Calculated properties

w-BN (P63mc); PET-OMat-S (machine-learned potential); cell volume per atom: 6 A^3/atom; vs experimental value: BN (F-43m): volume 5.91 Å³/atom (diffraction)
hexagonal Zn5C2Te (#189); PBE+D3; cell volume per atom: 16 A^3/atom
rhombohedral LaBiAl2O6 (#155), (0001) biaxial strain, ε = +1.5%; CHGNet 0.3.0+D3(BJ) (machine-learned potential); cell volume per atom: 11 A^3/atom
trigonal CsKHfF6 (#156), (0001) biaxial strain, ε = +1.2%; PET-OMat-S (machine-learned potential); cell volume per atom: 19 A^3/atom
hexagonal ZrWC2 (#187), (0001) biaxial strain, ε = -1.2%; rev-vdW-DF2; cell volume per atom: 12 A^3/atom
WMoRu5Ir (Amm2); LDA; cell volume per atom: 14 A^3/atom
monoclinic In4NPAs2 (#6); PET-OMAD-S (machine-learned potential); cell volume per atom: 24 A^3/atom
InTlS2-III; PBEsol; cell volume per atom: 23 A^3/atom; vs experimental value: volume 23.43 Å³/atom (diffraction)
hexagonal NbWN2Br2 (#187); PBEsol; cell volume per atom: 15 A^3/atom
8H-zinc monosulfide, (0001) biaxial strain, ε = -3%; LDA; cell volume per atom: 18 A^3/atom; vs experimental value: unstrained ZnS (8-layer polytype, P63mc): volume 19.71 Å³/atom (diffraction)
ZrTa3Nb4N8 (P3m1), -0.5% biaxial strain in the (0001) plane; r2SCAN; cell volume per atom: 11 A^3/atom
rhombohedral ZrGe2N4 (#160); PBEsol; cell volume per atom: 11 A^3/atom
trigonal MgZnSSe (#156), (0001) biaxial strain, ε = +3%; PET-OMAD-S (machine-learned potential); cell volume per atom: 23 A^3/atom
α-aluminium; MACE-MPA-0 (machine-learned potential); cell volume per atom: 16 A^3/atom; vs experimental value: volume 16.41 Å³/atom (diffraction)
orthorhombic IrPtGe2 (#31), under 6 GPa pressure; PBEsol; cell volume per atom: 15 A^3/atom
rhombohedral scandium sesquioxide (Sc2O3) (#148); r2SCAN; cell volume per atom: 12 A^3/atom; vs experimental value: Sc2O3 (Ia-3): volume 11.89 Å³/atom (296 K, diffraction)